Cs₂PbI₄ (C2/m, No. 12) by MN12-SX → calculated smallest direct gap 3.419 eV
ZnHgSeTe (P3m1, No. 156), (001) in-plane biaxial strain of -3% by B1WC → calculated smallest direct gap 0.424 eV
InAl₄N₅ (Imm2, No. 44) by DFT-HSE06 → calculated smallest direct gap 3.443 eV [measured: Al0.8In0.2N (alloy, P63mc): band gap 4.24 eV (film, along c, 300 K, spectroscopic ellipsometry)]
B₂NP (P4̄m2, No. 115), at 2 GPa by r2SCAN-L → calculated smallest direct gap 1.563 eV
NaAg₄I₅ (I4/mmm, No. 139) by DFT (LDA) → calculated smallest direct gap 1.889 eV
B₂Al₄P₅As (P3m1, No. 156), +1.5% biaxial strain in (0001), no Poisson relaxation by DFT-r2SCAN → calculated smallest direct gap 0.877 eV
InAl₅AsSb₅ (P3m1, No. 156), at 3 GPa by B1WC → calculated smallest direct gap 1.500 eV
CaBiO₃ (R3, No. 146), at 5 GPa by MGGAC → calculated smallest direct gap 2.870 eV
Y₂O₂ClBr (P4mm, No. 99) by DFT-r2SCAN → calculated smallest direct gap 5.304 eV
PtSnSeS₂ (C2/m, No. 12), (010) in-plane biaxial strain of -0.75% by HISS → calculated smallest direct gap 2.334 eV
SrTiO3 (R-3), +3% biaxial strain in the (10-10) plane, other dimensions held by HISS → calculated smallest direct gap 6.056 eV [measured: unstrained SrTiO3 (cubic perovskite, Pm-3m): smallest direct gap 3.75 eV]
SnGe₂SiTe₈ (P4̄, No. 81) by DFT (LDA) → calculated smallest direct gap 0.192 eV
MgMoN2 (P63/mmc), -3% biaxial strain in the (10-10) plane by DFT-HSE06 → calculated smallest direct gap 2.086 eV
Sr₆SiGeO₂ (Imm2, No. 44), at 1.5 GPa by mBJ → calculated smallest direct gap 0.537 eV
CaMgS₂O₈ (P3̄m1, No. 164) by DFT-r2SCAN → calculated smallest direct gap 6.596 eV
MgIn₂SnN₄ (I4̄2m, No. 121) by GW (G₀W₀@r2SCAN) → calculated smallest direct gap 1.176 eV
Ag₂Ga₂S₃Te (C2, No. 5), +3% biaxial strain in (001), no Poisson relaxation by DFT-HSE06 → calculated smallest direct gap 1.708 eV, energy difference ΔE with respect to the unstrained lattice 15.40 meV/atom, direction-averaged in-plane stress σip (positive for tension) 3.258 GPa
barium fluorotitanate (R3̄m, No. 166), uniaxially strained by +2.4% along [112̄0], zero transverse strain by evGW@r2SCAN → calculated smallest direct gap 11.01 eV
Al3N2P (P31m) by DFT-HSE06 → calculated smallest direct gap 2.535 eV
MgCd₃S₂Se₂ (R3m, No. 160) by r2SCAN+SOC → calculated smallest direct gap 0.849 eV
RuAl₂ (Fddd, No. 70), uniaxial [010] strain of -1.5% by GW (G₀W₀@HSE06) → calculated smallest direct gap 1.722 eV
Mg₄HgSTe₄ (R3m, No. 160) by DFT-HSE06 → calculated smallest direct gap 1.462 eV
Na₂TlSbSe₄ (I4̄2m, No. 121), same cell size and shape as Na₂TlPSe₄ by DFT (LDA) → calculated smallest direct gap 1.376 eV
RbAgH₂Cl₄ (I222, No. 23) by DFT-HSE06 → calculated smallest direct gap 5.050 eV
Cd₅ZnSe₆ (P3m1, No. 156) by GW (G₀W₀@r2SCAN) → calculated smallest direct gap 1.514 eV
SnZrI₆ (R3̄, No. 148) by HSEsol → calculated smallest direct gap 1.844 eV
CsKLi₂ZrSe₄ (P2, No. 3), uniaxial [100] strain of -3% by DFT-HSE06 → calculated smallest direct gap 3.437 eV
ilmenite-type SnTiO3 (R-3) by DD-r2SCANH → calculated smallest direct gap 2.858 eV
Tl₂Ga₂AlAs₅ (I4̄m2, No. 119) by HISS → calculated smallest direct gap 0.681 eV, mh* (harmonic average over directions) 0.089 m0
fluorite-type barium dibromide by M06-SX → calculated smallest direct gap 5.964 eV
MgGa₂HfO₆ (R3, No. 146), uniaxial [112̄0] strain of +2.4% by DFT-HSE06 → calculated smallest direct gap 5.340 eV
In₂ZrF₆ (P3̄m1, No. 164) by DD-RSH-CAM → calculated smallest direct gap 5.696 eV